Calculated properties

Mg3ZnO4 in #187 / MACE-MPA-0 (machine-learned potential) / average volume per atom 11.4 Å³ per atom
MgZnO2 in #123, (001) plane strained biaxially by +1.5% / rigid-ion Morse (force field) / average volume per atom 9.5 Å³ per atom
MnNi2P in Fm-3m / r2SCAN / average volume per atom 11.3 Å³ per atom
GaAl6Sb7 in I-4m2, +0.5% biaxial strain in the (001) plane / PET-OMat-S (machine-learned potential) / average volume per atom 30.4 Å³ per atom
Mg5S2Se2Te in R3m / RPBE / average volume per atom 28.2 Å³ per atom
FePtGe2 in #4, (001) plane strained biaxially by -2.4% / PBE / average volume per atom 14.9 Å³ per atom
InAlSb2 in #156 / PBEsol / average volume per atom 31.9 Å³ per atom
MgMnCo2Ag2 in #11 / PBEsol / average volume per atom 13.9 Å³ per atom
ZrNbN2 in #123, (001) plane strained biaxially by -3% / PBEsol / average volume per atom 10.5 Å³ per atom
Ti in Fm-3m, +3% biaxial strain in the (110) plane / GFN1-xTB (tight binding) / average volume per atom 18.9 Å³ per atom; vs observed: unstrained Ti (P63/mmc): volume 17.66 Å³/atom (diffraction)
calcium-ferrite-type CaCo2O4 / PBEsol / average volume per atom 9.2 Å³ per atom
SiO2 in P6222, +1.5% biaxial strain in the (11-20) plane / PBE+D3(BJ) / average volume per atom 14.0 Å³ per atom; vs observed: unstrained SiO2 (P6222): volume 13.23 Å³/atom (diffraction)
HfZr3Se8 in #21 / LDA / average volume per atom 24.6 Å³ per atom
CdSnSSe in #123, external pressure of 4 GPa / LDA / average volume per atom 21.4 Å³ per atom
InAg3O2 in #67, external pressure of 6 GPa / r2SCAN / average volume per atom 16.1 Å³ per atom
IrPt in #166 / PBE / average volume per atom 15.0 Å³ per atom